orthorhombic HgO, ε_[010] = -2.4%, uniaxial by r2SCAN+D4 => optical absorption threshold at 10 per micron 2.816 eV, reflectance at 589 nm 21.34 %, n at 589 nm 2.692, k at 589 nm 0.245, n at 193 nm 1.836, k at 193 nm 1.129 [experiment: unstrained HgO (yellow, Pnma): refractive index 2.37]
Ir1 Nb2 O8 Ru1 (Imm2), (001) biaxial strain, ε = +1% by HSE06 hybrid DFT => net magnetization 0.08 Bohr magnetons per atom
FeAlO4 (P21/c), on the lattice of RuAlO4 by r2SCAN meta-GGA => average nearest-neighbour interatomic distance 1.874 Å, ⟨d⟩ from the Fe site to its 6 NNs 1.896 Å
cubic GaSb by r2SCAN meta-GGA => shear modulus (VRH average) 34.01 GPa, Hill-averaged Young's modulus 84.23 GPa, stiffness matrix element C11 86.66 GPa, stiffness matrix element C12 37.11 GPa, stiffness matrix element C44 42.05 GPa, Poisson's ratio (Hill) 0.238 [experiment: shear modulus 34 GPa (polycrystal, 298 K), Young's modulus 85 GPa (polycrystal, 298 K), C11 88.39 GPa (single crystal, 298 K), C12 40.3 GPa (at 298 K, from ultrasonic wave velocities), C44 43.16 GPa (298 K, ultrasonic wave velocities), Poisson's ratio 0.31 (zincblende)]
C₁₀H₄F₃NO₂S (P2₁/c), under 6 GPa by HSE06+D3(BJ) (remark: without LO-TO splitting) => maximum zone-center phonon frequency (no LO-TO splitting) 3366 1/cm
Cr2 Ge4 Se1 Te5 (C2/m) by HSE06 hybrid DFT => net magnetization 0.68 Bohr magnetons per atom
Ag3 Au1 In5 Sn3 (Cm) by HSE06 hybrid DFT => mean atomic volume 24.7 Å³/atom
Ni3Cu7 (C2/m), +3% biaxial strain in the (010) plane by DFT (PBEsol) => mean atomic volume 11.2 Å³/atom
W4Cr3 (R-3m) by DFT (PBEsol) => density of states N(E) averaged over approximately EF ± 0.2 eV 0.642 states/eV per atom, shear modulus (VRH average) 133.8 GPa, Hill-averaged Young's modulus 348.7 GPa, stiffness matrix element C11 460.2 GPa, stiffness matrix element C12 205.3 GPa, stiffness matrix element C13 215.7 GPa
ordered In₀.₂Sc₀.₈N (R-3m) by PET-OMat-S (machine-learned potential) (remark: without LO-TO splitting) => maximum zone-center phonon frequency (no LO-TO splitting) 631 1/cm
Al10 Ta1 Ti1 (R-3), (11-20) biaxial strain, ε = -1.5% by DFT (PBEsol) => density of states N(E) averaged over approximately EF ± 0.4 eV 0.441 states/eV per atom, ΔE vs. the undeformed cell 5.512 meV atom⁻¹, average in-plane stress (tensile positive) -3.737 GPa
Ga1 Gd1 Rh1 (P-62m) by r2SCAN meta-GGA => net magnetization 2.40 Bohr magnetons per atom
CH2ClI (Pna21) by r2SCAN+D3(BJ) => electron effective mass 1.37 m_e
ReCr8 (I4/mmm) by DFT (PBEsol) => density of states N(E) averaged over approximately EF ± 0.2 eV 0.806 states/eV per atom
Pd6Cu (C2/m) by HSE06 hybrid DFT => density of states N(E) averaged over approximately EF ± 0.2 eV 0.704 states/eV per atom
NaBrF6 (R-3m) by optB88-vdW => heat of formation -1.57 eV per atom
W (Pm-3n), +2% uniaxial strain along [111], other dimensions held by DFT (PBEsol) (remark: doubtful: the average over energy may be far from the value at the Fermi level itself, and can even change the other way) => density of states N(E) averaged over approximately EF ± 0.2 eV 0.364 states/eV per atom
Al1 Ir1 O4 (I4₁md), ε_[110] = -1%, uniaxial by DFT (PBEsol) => density of states N(E) averaged over approximately EF ± 0.4 eV 0.334 states/eV per atom, ΔE vs. the undeformed cell 0.508 meV atom⁻¹, tension-positive uniaxial stress -1.517 GPa
C₁₁H₂₄Cl₆Tl₂Te₂ (P-1) by rVV10 => mean atomic volume 13.5 Å³/atom
Zr5In2Sn (I4/mmm) by r2SCAN meta-GGA => density of states N(E) averaged over approximately EF ± 0.2 eV 0.815 states/eV per atom
P1 Si5, two-dimensional crystal, keeping the As₅P lattice by r2SCAN meta-GGA (remark: doubtful: it relaxed to a cell whose proportions differ from the given one's by over 8%) => density of states N(E) averaged over approximately EF ± 0.2 eV 0.244 states/eV per atom
CoAl5 (P-62m) by PBEsol+SOC => density of states N(E) averaged over approximately EF ± 0.2 eV 0.673 states/eV per atom
Br1 O1 Sb1 (P4/nmm), (001) biaxial strain, ε = +3% by HSE06+D3 => unit-cell parameter a 3.889 Å, c-axis lattice parameter 8.215 Å, ρ_calc 5.819 g/cm3, average nearest-neighbour interatomic distance 2.556 Å, shortest Br nearest-neighbour distance 3.136 Å, longest Br–X distance (X = first-shell neighbor) 3.305 Å
Al1 Au6 Zr1 (P4/mmm) by HSE06 hybrid DFT => heat of formation -0.23 eV per atom